Simulation summary

CsNaZn2AsP (space group P4mm), 1:1 superlattice by PET-OMat-S (machine-learned potential) → heat of formation -0.4 eV atom⁻¹
Sr6Sn2O (space group P-3m1) by optB86b-vdW (remark: doubtful: it includes the strain energy of another functional's geometry) → heat of formation -1.1 eV atom⁻¹
Pd2AlCu (space group Pmma), 2:2 superlattice by SG4 → heat of formation -0.6 eV atom⁻¹
SnSi4C (space group Cm) by DFT-PBEsol → heat of formation 0.3 eV atom⁻¹
NbNi3 (space group P6_3/mmc) by r2SCAN+rVV10 (remark: doubtful: it includes the strain energy of another functional's geometry) → heat of formation -0.2 eV atom⁻¹ [lab value: NbNi3 (Pmmn): formation enthalpy -130 kJ/mol (give or take 0.049, by calorimetry)]
Ca2LiCdGa6 (space group P-4m2), 2:2 superlattice by DFT-HSE06 (remark: doubtful: it includes the strain energy of another functional's geometry) → heat of formation -0.4 eV atom⁻¹
Ba2CrWNi2As4 (space group C222), 2:2 superlattice by DFT-PBEsol → heat of formation -0.6 eV atom⁻¹
LiIr2Si (space group Fm-3m) by rMS-RPBEl → heat of formation -0.7 eV atom⁻¹
MoAs (space group I4_1md) by mBEEF (remark: doubtful: it includes the strain energy of another functional's geometry) → heat of formation -0.2 eV atom⁻¹
TaTiIr10 (space group Pmmm), 1:1 superlattice by vdW-DF (remark: doubtful: it includes the strain energy of another functional's geometry) → heat of formation -0.4 eV atom⁻¹
Cr6SnGe (space group P-3m1), 2 + 2 superlattice by DFT-PBEsol → heat of formation 0.2 eV atom⁻¹
NbMoS4 (space group R3m), 2 + 2 superlattice by r2SCAN+rVV10 → heat of formation -1.2 eV atom⁻¹